Compound	Symmetry	System	Functional	Remark	Result	measured
ErZrCo2 intermetallic	Fm-3m, cubic	-	HSE06	-	near-Fermi-level density of states (DOS, window half-width ≈ 0.2 eV) 0.434 states/eV per atom; spin polarization near the Fermi level 24.41 %; largest local magnetic moment (spin contribution) 2.731 μ_B	-
hafnium cobalt nickel germanide (Hf4CoNi3Ge4)	I-42m, tetragonal	biaxially strained by +2% in the (001) plane, cell otherwise fixed	r²SCAN	-	near-Fermi-level density of states (DOS, window half-width ≈ 0.4 eV) 0.619 states/eV per atom; mean biaxial stress (tension positive) 6.424 GPa	-
Bi2Ir2O7	Fd-3m	-	PBEsol	-	reflectance (589 nm) 16.01 %; index of refraction at 589 nm 2.250; k at 589 nm 0.393; index of refraction at 193 nm 1.699; k at 193 nm 1.639	-
zirconium nickel germanide (ZrNi2Ge)	P63/mmc, hexagonal	+2.4% equibiaxial strain in (0001)	MS-PBEl	-	near-Fermi-level density of states (DOS, window half-width ≈ 0.2 eV) 0.636 states/eV per atom	-
niobium tungsten sulfide (NbWS4)	P2/m, monoclinic	-	r²SCAN+D3(BJ)	-	average volume per atom 19 Å³/atom	-
MnO	Cm	at 4 GPa	rigid-ion Morse (force field)	doubtful: it relaxed to a cell whose proportions differ from the given one's by over 8%	average volume per atom 13 Å³/atom	MnO (Fm-3m) at ambient pressure: volume 10.97 Å³/atom (diffraction)
scandium aluminum nitride (Sc4Al3N7)	R3m, rhombohedral	-	CAM-B3LYP+SOC	-	calculated band gap 4.2 eV	-
iridium nickel silicide (IrNiSi4)	R-3m, rhombohedral	under uniaxial strain of +0.8% in the [0001] direction	PBEsol	-	near-Fermi-level density of states (DOS, window half-width ≈ 0.2 eV) 0.219 states/eV per atom; strain energy E_s 0.573 meV per atom; longitudinal stress in uniaxial tension (+) or compression (−) 1.513 GPa	-
wolframite-type manganese molybdate	P2/c, monoclinic	-1.5% equibiaxial strain in (001)	r²SCAN	-	largest local magnetic moment (spin contribution) 4.355 μ_B; strain energy E_s 3.526 meV per atom; mean biaxial stress (tension positive) -3.276 GPa	-
Ca2MgRhO6	R-3	-1.2% biaxial strain in the (0001) plane	PBEsol	not the ground state	total magnetic moment per atom 0.2 μ_B/atom	-
Cu5GaAl4 intermetallic	P4/mmm, tetragonal	-	PBEsol	without LO-TO splitting	highest-frequency Γ mode without LO–TO splitting 372 1/cm	-
vanadium diarsenide (VAs2)	I4/mmm, tetragonal	-	PET-OMat-S (machine-learned potential)	-	shear modulus (VRH average) 54.28 GPa; Young's modulus (Voigt–Reuss–Hill average) 140.6 GPa; single-crystal elastic constant C11 222.2 GPa; single-crystal elastic constant C12 71.30 GPa; single-crystal elastic constant C13 97.34 GPa; single-crystal elastic constant C33 110.3 GPa	-
CsK2AsO4	I-42m, tetragonal	under uniaxial strain of -1% in the [110] direction	LDA	-	calculated band gap 3.3 eV	-
SrCu3Ge4O12	Im-3, cubic	-	PBEsol	doubtful	hole effective mass (harmonic mean over directions) 4.484 m_e	-
HgGe3C2	P3m1, trigonal	-	SCAN	doubtful: it includes the strain energy of another functional's geometry	ΔH_f 1.0 eV/atom	-
RbInAsH	P63mc, hexagonal	-	HSE06	-	ΔH_f -0.4 eV/atom	-
barium titanium tin oxide (Ba2TiSnO6)	Fm-3m, cubic	-1.5% equibiaxial strain in (001)	PBEsol	-	ε(0) 30	-
YCuSTe	P21/c, monoclinic	-	HSE06	-	average volume per atom 22 Å³/atom	-
C9H6FNO3Se	P-1, triclinic	-	HSE06+D3	doubtful	hole effective mass (harmonic mean over directions) 3.402 m_e	-
iron gallium nitride (Fe8GaN4)	I4/m, tetragonal	-	PBEsol	-	total magnetic moment per atom 0.4 μ_B/atom	-
SnCd4Se4Te	R3m, rhombohedral	+1.6% equibiaxial strain in (0001)	r²SCAN	-	average volume per atom 25 Å³/atom	-
tungsten molybdenum telluride (WMo2Te6)	C2/m, monoclinic	+1.2% equibiaxial strain in (001)	r²SCAN+rVV10	doubtful: the average over energy may be far from the value at the Fermi level itself, and can even change the other way	near-Fermi-level density of states (DOS, window half-width ≈ 0.2 eV) 0.572 states/eV per atom	-
cubic antiperovskite Ca3SnO	-	-	HSE12s	-	average volume per atom 23 Å³/atom	volume 22.59 Å³/atom (diffraction)
BaAgPSe4	I-4, tetragonal	in the unit cell of BaAgPS4	PBEsol	doubtful: it relaxed to a cell whose proportions differ from the given one's by over 8%	threshold energy for strong absorption (10 per micrometer) 1.623 eV; reflectance (589 nm) 25.54 %; index of refraction at 589 nm 2.736; k at 589 nm 0.860; index of refraction at 193 nm 2.031; k at 193 nm 1.438	-